Computed values

| compound | symmetry | system | measured | method | remark | result |
|---|---|---|---|---|---|---|
| I<sub>2</sub>La<sub>2</sub>S | R-3m, No. 166 | - | - | r²SCAN+rVV10 | - | modulus of rigidity 14 GPa; elastic modulus 35 GPa |
| 3R-silver nickelate | - | - | AgNiO2 (2H hexagonal, charge-ordered sqrt3 x sqrt3 cell, P6322): ordered moment = 1.522 μB (for Ni, 4 K, neutron powder diffraction) | r2SCAN meta-GGA | the magnetic order is undecided | maximum atomic magnetic moment μ<sub>max</sub> 0.98 Bohr magnetons; saturation magnetization 0.26 T; absolute value of the spin polarization at E<sub>F</sub> 100 %; ferromagnetic stabilization energy relative to the lowest competing magnetic order 1 meV per magnetic atom |
| BiInS<sub>2</sub> (bismuth indium sulfide) | R-3m, No. 166 | - | - | r2SCAN meta-GGA | without spin-orbit coupling | calculated energy gap 0.00 eV |
| K<sub>2</sub>CdO<sub>2</sub> (potassium cadmium oxide) | Pbcn, No. 60 | (100) face | - | r²SCAN+rVV10 | - | semilocal EA 1.34 eV; ionisation potential from a semi-local functional 3.17 eV |